First-principles data

Formula	Symmetry	Case	experiment	Theory	Remark	Result
KTlGe2H6	Pm	-	-	PET-OMat-S (machine-learned potential)	-	lowest zone-center optical phonon frequency (negative if imaginary) 33.34 cm⁻¹
Pd₂B	#194	-	Pd2B (Pnnm): volume = 12.47 Å³/atom (diffraction)	MACE-MPA-0 (machine-learned potential)	-	cell volume per atom 13 Å^3/atom
HfVCoSi₂	#119	-	-	MACE-MPA-0 (machine-learned potential)	-	lowest zone-center optical phonon frequency (negative if imaginary) -74.42 cm⁻¹
zinc germanium phosphide	#43	-	ZnGeP2 (chalcopyrite, I-42d): refractive index = 3.09	AM05	-	onset energy of strong light absorption (abs. coeff. 10/μm) 1.973 eV; spectral reflectance at 589 nm 43.98 %; n(589 nm) 4.758; extinction coefficient k at 589 nm 0.903; n(193 nm) 1.384; extinction coefficient k at 193 nm 2.621
Sc₅AgS₈	#216	+0.5% biaxial strain in the (111) plane	-	HSE	-	calculated minimum direct band gap 2.439 eV; elastic strain energy 0.319 meV atom⁻¹; avg. in-plane stress (+ = tension) 0.577 GPa
HgSn₂Se₃	#139	-	-	PET-OMat-S (machine-learned potential)	-	Voigt–Reuss–Hill shear modulus 16.96 GPa; isotropic Young's modulus in the Voigt–Reuss–Hill (VRH) scheme 45.25 GPa; C11 73.64 GPa; C12 42.28 GPa; C13 29.26 GPa; C33 63.42 GPa
Bi₄Sb₃Se	#6	-	-	HSE	doubtful: it relaxed to a cell whose proportions differ from the given one's by over 8%	cell volume per atom 32 Å^3/atom
ordered Hg₀.₆Zn₀.₄S	#160	-	-	HSE	-	a 4.035 Å; unit-cell edge length c 50.05 Å; crystal density 6.303 g/cm3; average nearest-neighbour interatomic distance 2.445 Å; minimum first-shell coordination distance d_min of S 2.336 Å; distance from sulfur to the furthest atom in its first coordination sphere 2.541 Å
Pt₅Cu₂Al₇	#65	-	-	BEEF-vdW	-	cell volume per atom 14 Å^3/atom
C₂₀H₁₄N₂	#2	at 3 GPa	-	LDA	-	electron effective mass 2.46 m₀
Fe₂GaC	#187	-3% biaxial strain in the (10-10) plane, other dimensions held	-	GGA-PBEsol	-	average nearest-neighbour interatomic distance 2.024 Å; minimum first-shell coordination distance d_min of Ga 2.488 Å; distance from gallium to the furthest atom in its first coordination sphere 2.820 Å
MnFePtNi₉	#99	-3.6% biaxial strain in the (001) plane	-	SevenNet-l3i5 (machine-learned potential)	-	elastic strain energy 23.93 meV atom⁻¹; avg. in-plane stress (+ = tension) -9.966 GPa
delafossite LaCuO2	R-3m	+0.8% biaxial strain in the (10-10) plane	-	r2SCAN+D4	-	electron effective mass 0.76 m₀
Ga₁₃P₂	#166	-	-	PET-MAD-S 1.6 (machine-learned potential)	-	ΔH_f 0.0 eV per atom
Ba₃OS₂	#164	P-3m1 order with 17% unlike pairs	-	r2SCAN+D3(BJ)-ATM	-	ΔH_f -2.5 eV per atom
AsOF	#4	+1% biaxial strain in the (010) plane, other dimensions held	-	HSE12	-	calculated minimum direct band gap 6.071 eV